DFT results

Task: estimate the hybrid DFT (HSE06) result for a neutral Ga antisite on the Ti site in TiMo2GaC2 (P63/mmc, hexagonal) (48-atom supercell).
Answer: DOS within ~0.4 eV of EF 0.338 states/eV per atom

Q: What does mBEEF give for the (110) surface of VNi2Zn (P4/mmm) (7.2 Å film) (remark: doubtful: it includes the strain energy of another functional's geometry)?
A: The specific surface energy is 2.27 J/m².

Task: estimate the DFT (r2SCAN) result for a neutral O-site vacancy (site 2 of 3) in Ruddlesden–Popper Sr2LaMn2O7 (48-atom simulation cell, with respect to the elemental phases) (remark: doubtful).
Answer: formation energy E_f 4.71 eV

Q: What does hybrid DFT (HSE06) give for a Sc dopant on an Ag site in AgInSe2 (R-3m, rhombohedral) (1 of 7 replaced)?
A: The DOS within ~0.4 eV of EF is 0.141 states/eV per atom.

Q: What does DFT (PBEsol) give for TiMo8(010) surface (C2/m, monoclinic) (slab thickness = 6.6 Å)?
A: The specific surface energy is 3.17 J/m².

Q: What does DFT (r2SCAN) give for Pb3Sn2S5 (Immm)?
A: The a-axis lattice constant is 4.178 angstrom, the length of lattice vector b is 5.917 angstrom and the cell parameter along the c axis is 20.91 angstrom.

Task: estimate the DFT (r2SCAN) result for Hg substituting for Ga in orthorhombic LaGaO3 (Pnma) (1 in 8).
Answer: net spin magnetisation per cell 1 μB and max. atomic spin moment ms 0.234 μB

Task: estimate the DFT (r2SCAN) result for Zn2SiO4 phase II.
Answer: a-axis lattice constant 7.012 angstrom and cell parameter along the c axis 6.442 angstrom
In experiments on it, a = 7.007, c = 6.464 Å (diffraction structure refinement).

Task: estimate the hybrid DFT (HSE06) result for a neutral Ta vacancy in a sheet of TaOI2 (32-atom cell).
Answer: conduction band minimum below the vacuum level 4.91 eV

Task: estimate the DFT (r2SCAN) result for the neutral Yb self-interstitial in half-Heusler YbPdBi (24-atom simulation cell, with respect to the elemental phases) (remark: doubtful).
Answer: formation energy E_f -0.78 eV

Q: What does vdW-DF give for RbScO2(110) surface (I-42d, tetragonal) (slab thickness = 10.5 Å) (remark: doubtful: it includes the strain energy of another functional's geometry)?
A: The specific surface energy is 1.06 J/m².

Task: estimate the MACE-MPA-0 (machine-learned potential) result for the neutral Cd self-interstitial in ordered CdSe0.5Te0.5 (P-4m2, tetragonal) (32-atom simulation cell, with respect to the elemental phases).
Answer: formation energy E_f 1.45 eV

Task: estimate the hybrid DFT (HSE06) result for SrAl2Se4 (Cccm, orthorhombic).
Answer: calculated width of the largest electronic gap close to EF 4.070 eV and calculated E_gap (HOMO-LUMO) 4.070 eV

Q: What does DFT (PBEsol) give for MnV5B8 (C2, monoclinic)?
A: The magnetic moment per atom is 0.09 μB per atom.

Q: What does DFT (r2SCAN) give for Pt3Pd2Ga(010) surface (C2/m, monoclinic) (slab thickness = 8.4 Å)?
A: The work function Φ is 5.05 eV.

Task: estimate the r2SCAN+SOC result for NbSiSb(100) surface (P4/nmm, tetragonal) (slab thickness = 5.4 Å).
Answer: specific surface energy 1.76 J/m²

Task: estimate the DFT (r2SCAN) result for MgIrAgIn(110) surface (F-43m, cubic) (slab thickness = 9.1 Å).
Answer: DOS within ~0.2 eV of EF 0.366 states/eV per atom

Task: estimate the hybrid DFT (HSE06) result for As substituting for Ag in alpha′-Ag3In (Pm-3m) (1 in 24).
Answer: DOS within ~0.4 eV of EF 0.272 states/eV per atom

Q: What does DFT (r2SCAN) give for a neutral H-site vacancy in CsHSe (R3m, rhombohedral) (36-atom supercell)?
A: The net spin magnetisation per cell is 1 μB and the max. atomic spin moment ms is 0.862 μB.

Task: estimate the DFT (r2SCAN) result for Ti2CoCu(110) surface (P4mm, tetragonal) (slab thickness = 8.6 Å) (remark: doubtful).
Answer: DOS within ~0.2 eV of EF 0.920 states/eV per atom, spin polarisation near the Fermi level -18.50 % and max. atomic spin moment ms 1.457 μB

Task: estimate the DFT-LDA result for a neutral Sc antisite on the Au site in Sc4AuZnGa2 (R-3m, rhombohedral) (32-atom supercell).
Answer: DOS within ~0.4 eV of EF 0.917 states/eV per atom

Task: estimate the r2SCAN+rVV10 result for a Mn dopant on a Ni site in NbNi2 (Fd-3m, cubic) (1 of 16 replaced).
Answer: DOS within ~0.4 eV of EF 0.992 states/eV per atom, spin polarisation near the Fermi level 8.92 %, net spin magnetisation per cell 13.1 μB and max. atomic spin moment ms 2.987 μB

Task: estimate the hybrid DFT (HSE06) result for Rb2N3I(100) surface (P4/mbm, tetragonal) (slab thickness = 15.5 Å).
Answer: conduction band minimum below the vacuum level 1.12 eV

Task: estimate the evGW0@r2SCAN result for ZrGeO4 (I41/a, tetragonal).
Answer: calculated width of the largest electronic gap close to EF 6.249 eV and calculated E_gap (HOMO-LUMO) 6.249 eV